Simulation summary

Formula  Symmetry  System  Method  Remark  Result  measured
orthorhombic GeMgSe2  No. 36  -  DFT-r2SCAN  doubtful: it relaxed to a cell whose proportions differ from the given one's by over 8%  hole mass (harmonic mean over directions) 0.483 m_e  -
gamma′-Ni3Al  Pm-3m  -1% biaxial strain in the (001) plane  DFT-r2SCAN  -  density of states within about 0.2 eV of the Fermi level 0.586 states/eV per atom; mean Fermi velocity 3.126 10⁵ m/s; spin polarisation near the Fermi level -64.36 %; largest spin moment on one atom 0.329 μB; energy relative to the unstrained cell 1.751 meV/atom; mean in-plane stress, positive in tension -2.494 GPa  unstrained Ni3Al (cubic Cu3Au type (L1_2), Pm-3m): ordered moment 0.075 μB (for Ni, magnetisation)
rhombohedral LiBrF6  No. 166  -  rSCAN  -  electron effective mass 2.77 m_e  -
monoclinic Cd4Hg6TeS3Se6  No. 6  -  MACE-MPA-0 (machine-learned potential)  -  volume 30.1 Å³/atom  -
MoFe4Au  F-43m  -2% biaxial strain in the (001) plane  TM  doubtful  density of states within about 0.2 eV of the Fermi level 0.728 states/eV per atom; spin polarisation near the Fermi level -1.11 %; largest spin moment on one atom 1.801 μB  -
monoclinic Zn2ScAl3O8  No. 8  -  MACE-MPA-0 (machine-learned potential)  -  formation energy -2.76 eV/atom  -
monoclinic Zr2OsSi2  No. 12  -  DFT-r2SCAN  -  mean distance from the Os site to its 4 nearest neighbours 2.393 Å  -
monoclinic C5Br8F4N2O  No. 15  -  DFT-r2SCAN  doubtful: it includes the strain energy of another functional's geometry  formation energy 0.03 eV/atom  -